DFT results

We ran DFT (r2SCAN) on SrPdAuGe2 (F222) and found that its lattice constant a is 6.336 Å, its lattice constant b is 6.349 Å, its lattice constant c is 10.24 Å, its density is 8.647 g/cm³, its mean distance to the nearest neighbour is 2.737 Å and its mean distance from Ge to its 5 nearest neighbours is 2.578 Å. We ran hybrid DFT (HSE06) on AgCu2PS4 (Pmn21) (+1.6% (001) biaxial strain) and found that its computed smallest direct gap is 2.508 eV. When PtCu (P4/mmm) is calculated with OFR2, the density of states within about 0.2 eV of the Fermi level is 1.005 states/eV per atom and the mean Fermi velocity is 3.748 10⁵ m/s. When CuSi2 (Fm-3m) is calculated with RPA@PBEsol (remark: doubtful: it includes the strain energy of another functional's geometry), the formation energy is 0.29 eV per atom. When Mg2Cd3S4Se (R3m) (-1.5% biaxial strain in the (10-10) plane) is calculated with hybrid DFT (HSE06), the computed band gap is 2.11 eV. When Lu6In2O (Fm-3m) (same cell size and shape as Y6In2O) is calculated with vdW-DF2, the density of states within about 0.2 eV of the Fermi level is 0.999 states/eV per atom. We ran PET-MAD-S 1.6 (machine-learned potential) on Mo6GaSi (Pm-3) and found that its shear modulus (Hill average) is 122.3 GPa, its Young's modulus (Hill average) is 304.1 GPa, its elastic constant C11 is 412.6 GPa, its elastic constant C12 is 89.92 GPa, its elastic constant C44 is 101.5 GPa and its Poisson's ratio (Hill average) is 0.243. When Zr2NbC2N (I4/mmm) is calculated with MACE-MPA-0 (machine-learned potential), the lowest optical phonon at the zone centre (negative if imaginary) is 130.7 cm⁻¹. We ran LAK on L21 MnFe2Ga (remark: not the ground state) and found that its formation energy is 0.14 eV per atom. When Al6P5As (Pmm2) is calculated with hybrid DFT (HSE06), the computed band gap is 2.04 eV. We ran HISS+SOC on Pb3S2Se (C2/c) (-0.8% biaxial strain in the (001) plane) and found that its computed band gap is 0.25 eV. When Hf3SSe5 (P3m1) is calculated with r²SCAN+D3(BJ), the mean electron effective mass is 0.50 electron masses. In experiments on VFe (Pm-3m), the volume is 12.32 Å³/atom (diffraction). We ran DFT (r2SCAN) on CsCl-type VFe (remark: doubtful) and found that its volume is 12.6 Å³ per atom. When Pb6CdSe7 (I4/mmm) is calculated with r²SCAN-L, the formation energy is -0.66 eV per atom. When HfMg (P4/nmm) is calculated with DFT-PBEsol, the resistivity times mean free path, ρλ (in the basal plane) is 15.39 10⁻¹⁶ Ω m² and the resistivity times mean free path, ρλ (along c) is 33.73 10⁻¹⁶ Ω m². We ran optB88-vdW on ZnSiN2 (zinc silicon nitride) (R3m) and found that its elastic Debye temperature is 646.2 K.